HSE06 gives PbO2 in No. 87 (uniaxial strain ∥ [110]: -3%) a cell length c of 3.360 Å, a D_calc of 7.702 g/cm³, a mean nearest-neighbor separation of 2.148 Å, a shortest Pb–X distance (X in the first shell) of 2.136 Å, a d_max from Pb to its first coordination shell of 2.202 Å and an average strain perpendicular to the loading direction of 0.960 %. In experiments on unstrained PbO2 (P42/mnm), the density is 9640 kg/m³ (298 K).
PBEsol gives SrAg2S2 in I41/amd (+2% uniaxial strain along [110]) (remark: without LO-TO splitting) a maximum zone-center phonon frequency (no LO-TO splitting) of 350 1/cm.
SOGGA11 predicts that Sn3AlSr in No. 107 has a ΔHf of -0.48 eV atom⁻¹.
PBEsol predicts that ordered Hf0.5Zr0.5PS in No. 44 has a mean density of states in a window of roughly ±0.2 eV centred on EF of 0.155 states/eV per atom, a VRH shear modulus G of 83.58 GPa, a modulus of elasticity (Hill average) of 205.8 GPa, a νH of 0.231, a polycrystalline longitudinal sound velocity of 6.134 km s⁻¹ and a transverse wave speed cT in a polycrystalline solid of 3.627 km s⁻¹.
HSE12s gives SnCsSb in No. 160 (in the RbSnSb lattice) a computed E_gap of 0.65 eV.
GW (G0W0@HSE06) gives AgCNSe in Pnnm (on the lattice of AgCNS) a computed direct band gap of 3.712 eV.
HSE06 predicts that CdPtV6 in No. 200 has a mean density of states in a window of roughly ±0.2 eV centred on EF of 0.819 states/eV per atom.
r2SCAN gives ordered In0.4Al0.6As0.8Sb0.2 in No. 160 (in the In2Al3P4Sb lattice) a mean nearest-neighbor separation of 2.467 Å and an average distance from the As site to its 4 nearest neighbors of 2.496 Å.
r2SCAN gives NbLaCa2O6 in No. 12 an electron effective mass m* of 0.94 m₀.
r2SCAN gives Ga5In2P4As3 in No. 8 a unit-cell edge length a of 17.51 Å, a b of 4.001 Å, a cell length c of 9.809 Å, a D_calc of 4.830 g/cm³, a mean nearest-neighbor separation of 2.412 Å and a ∠(a, c) of the conventional cell of 111.9 degrees.
HSE06 gives IrHfLiGe in No. 216 (in the LiHfIrSi lattice) a computed E_gap of 2.28 eV.
rigid-ion Morse (force field) predicts that TiSc4O8 in No. 12 (remark: doubtful: it relaxed to a cell whose proportions differ from the given one's by over 8%) has a cell volume per atom of 13.3 Å³ per atom.
WC gives ordered Na0.5Li0.5Cl0.5Br0.5 in No. 25 (remark: doubtful: it includes the strain energy of another functional's geometry) a formation energy referenced to the P-4m2 phases of Li2ClBr and Na2ClBr of 10.26 meV/atom.
PBEsol gives ScHf2N in No. 194 a lowest optical phonon frequency at Γ (imaginary shown as negative) of 37.24 1/cm.
r2SCAN predicts that SnMgPAs in No. 24 has a transverse wave speed cT in a polycrystalline solid of 2.639 km s⁻¹ and a Debye temperature from elastic constants of 295.3 K.
r2SCAN gives Cu2GeSe3 in No. 157 a ΔHf of -0.21 eV atom⁻¹. Experiment gives Cu2GeSe3 (Cc) a formation enthalpy of -173.9 kJ/mol (powder, 298 K, EMF with a solid Cu+ electrolyte).
r2SCAN+D4 gives ordered BaTe0.25Se0.75 in No. 166 a hole effective mass (harmonic mean over directions) of 0.671 m₀.
evGW0@r2SCAN predicts that AlCdSbSe in No. 160 has a computed direct band gap of 1.535 eV.
PBEsol predicts that ordered Cd0.8Hg0.2Se in No. 119 has a bulk elastic modulus of 52 GPa.
LDA (VWN) predicts that ordered AlP0.75As0.25 in No. 115 (+1% biaxial strain parallel to (001)) has a computed E_gap of 1.31 eV.
r2SCAN predicts that A15 W (+1.5% (001) biaxial strain, out-of-plane dimension fixed) has a mean density of states in a window of roughly ±0.2 eV centred on EF of 0.297 states/eV per atom, an energy difference ΔE with respect to the unstrained lattice of 17.18 meV/atom and a mean in-plane stress σ∥ (positive = tensile) of 10.91 GPa.
MS-PBEl predicts that CaF2 in Pnnm has a cell volume per atom of 16.8 Å³ per atom. When CaF2 (Fm-3m) is measured, the volume is 13.58 Å³/atom (diffraction).
CAM-B3LYP predicts that LaFCl2 in No. 194 has a computed E_gap of 9.09 eV.
HSEsol predicts that Zr2CaTeO8 in No. 65 (-1.5% biaxial strain parallel to (001)) has a computed direct band gap of 4.675 eV, an energy difference ΔE with respect to the unstrained lattice of 6.118 meV/atom and a mean in-plane stress σ∥ (positive = tensile) of -5.321 GPa.
mTASK gives AuNa4I2Cl in No. 10 an electron effective mass m* of 0.46 m₀.
PET-OMat-S (machine-learned potential) gives NiRh2Sc in No. 123 a bulk elastic modulus of 160 GPa.
PET-OMat-S (machine-learned potential) predicts that SnIrScMg in No. 216 has a cell volume per atom of 18.0 Å³ per atom.
r2SCAN+rVV10 predicts that Pt3HfS8 in No. 164 (remark: without LO-TO splitting) has a maximum zone-center phonon frequency (no LO-TO splitting) of 344 1/cm.
N12 predicts that GaScCu2Se4 in No. 121 has an electron effective mass m* of 0.80 m₀.
PET-OMAD-S (machine-learned potential) predicts that W5Ta3 in No. 119 has a cell volume per atom of 16.3 Å³ per atom.
r2SCAN predicts that SnHfTi2 in No. 63 has a D_calc of 8.566 g/cm³, a mean nearest-neighbor separation of 2.829 Å, a unit-cell edge length a of 6.422 Å, a b of 9.827 Å, a cell length c of 4.828 Å and an average distance from the Hf site to its 14 nearest neighbors of 3.115 Å.
MS0 gives ordered Na0.5Li0.5SnF3 in No. 146 a hole effective mass (harmonic mean over directions) of 2.614 m₀.